{"compound": "LaPdSn2", "space_group": "P4/nmm", "method": "LDA (VWN)", "average DOS within approximately ±0.2 eV of the Fermi level [states/eV per atom]": 0.681}
{"compound": "RuIr4Si5", "space_group": "Cmmm", "system": "on the lattice of RuCo4Si5", "method": "r2SCAN", "average DOS within approximately ±0.2 eV of the Fermi level [states/eV per atom]": 0.533}
{"compound": "TaNbAsBi", "space_group": "Cm", "method": "PBEsol", "average DOS within approximately ±0.2 eV of the Fermi level [states/eV per atom]": 0.265}
{"compound": "hexagonal Sr-Ag-Al compound SrAg3Al2", "space_group": "P6/mmm, hexagonal", "system": "uniaxially strained by +1.5% along [0001]", "method": "AM05", "average DOS within approximately ±0.2 eV of the Fermi level [states/eV per atom]": 0.463, "elastic strain energy [meV per atom]": 1.624, "longitudinal stress in uniaxial tension (+) or compression (−) [GPa]": 1.555}
{"compound": "δ-Pd2Al3", "system": "uniaxially strained by +2% along [1-100]", "method": "WC", "average DOS within approximately ±0.2 eV of the Fermi level [states/eV per atom]": 0.237}
{"compound": "Nb2CSe2", "space_group": "R-3m", "method": "vdW-DF2", "average DOS within approximately ±0.2 eV of the Fermi level [states/eV per atom]": 0.234}
{"compound": "hexagonal Co2B (cobalt boride)", "space_group": "P63/mmc, hexagonal", "method": "SCAN", "average DOS within approximately ±0.2 eV of the Fermi level [states/eV per atom]": 0.430, "spin polarisation near the Fermi level [%]": 0.77, "highest spin moment of any atom [Bohr magnetons]": 1.328, "experiment": "Co2B (I4/mcm): ordered moment 0.764 μB (for Co, saturation magnetization)"}
{"compound": "orthorhombic Zr-Cu-Al compound ZrCuAl", "space_group": "Imma, orthorhombic", "method": "PBEsol", "average DOS within approximately ±0.2 eV of the Fermi level [states/eV per atom]": 1.147}